* MgCu2HfTe4 (space group I-42m), -2% biaxial strain in the (001) plane: DFT-PBEsol volume 28.6 Å³/atom
* trigonal Al4N2PAs (space group P3m1): DFT-PBEsol volume 15.4 Å³/atom
* cubic CaTiF6 (calcium titanium fluoride) (space group Fm-3m): r2SCAN+D3(BJ) volume 17.4 Å³/atom; vs lab value: CaTiF6 (R-3m): volume 16.99 Å³/atom (diffraction)
* tetragonal AgHg2InTe4 (silver mercury indium telluride) (space group I-42m): PET-MAD-S 1.6 (machine-learned potential) volume 34.8 Å³/atom